Benchmark for LaOI (P4/nmm)

### Band gap
| source | value | notes |
|---|---|---|
| lab | 4.82 eV | powder, diffuse reflectance |
| vdW-DF-cx | 3.22 eV | calculated |
| GW (G0W0@PBE) | 5.42 eV | calculated |
| DFT (PBEsol) | 3.22 eV | calculated |
| DFT (r2SCAN) | 3.82 eV | calculated |
| PBE+D3 | 3.20 eV | calculated |
| optB86b-vdW | 3.19 eV | calculated |
| PBE+D3(BJ)+SOC | 2.89 eV | calculated |
| r2SCAN+D3 | 3.76 eV | calculated |
| DFT (PBE) | 3.25 eV | calculated |
| DFT-LDA | 3.06 eV | calculated |
| hybrid DFT (HSE06) | 4.59 eV | calculated |
| vdW-DF3-opt2 | 3.15 eV | calculated |
| DD-RSH-CAM with spin-orbit coupling | 5.25 eV | calculated |
| BEEF-vdW | 3.17 eV | calculated |

### Lattice constant a
| source | value | notes |
|---|---|---|
| lab | 4.144 Å | PbFCl type |
| lab | 4.14 Å | PbFCl type |
| DFT (PBEsol) | 4.112 Å | calculated |
| PBE+D3(BJ) | 4.139 Å | calculated |
| r2SCAN+D3(BJ) | 4.149 Å | calculated |

### Volume
| source | value | notes |
|---|---|---|
| lab | 26.12 Å³/atom | diffraction |
| DFT (PBE) | 28.89 Å³/atom | calculated |
| r2SCAN+D3(BJ) | 26.29 Å³/atom | calculated |
| PET-OMAD-S+D3(BJ) (machine-learned potential) | 24.25 Å³/atom | calculated |
| PBE+D3(BJ) | 25.65 Å³/atom | calculated |
| PBEsol+D3 | 24.52 Å³/atom | calculated |
| vdW-DF3-opt2 | 25.86 Å³/atom | calculated |
| SevenNet-l3i5+D3(BJ) (machine-learned potential) | 26.08 Å³/atom | calculated |
| DFT (PBEsol) | 25.92 Å³/atom | calculated |
| WC | 25.54 Å³/atom | calculated |
| DFT (r2SCAN) | 27.61 Å³/atom | calculated |
| DFT-LDA | 24.6 Å³/atom | calculated |
| PET-OMat-S (machine-learned potential) | 28.37 Å³/atom | calculated |
| r2SCAN+D3 | 26.4 Å³/atom | calculated |
| PET-OMat-S+D3(BJ) (machine-learned potential) | 25.65 Å³/atom | calculated |

### Lattice constant c
| source | value | notes |
|---|---|---|
| lab | 9.126 Å | PbFCl type |
| PBE+D3(BJ) | 8.985 Å | calculated |
| DFT (PBEsol) | 9.197 Å | calculated |
| r2SCAN+D3(BJ) | 9.164 Å | calculated |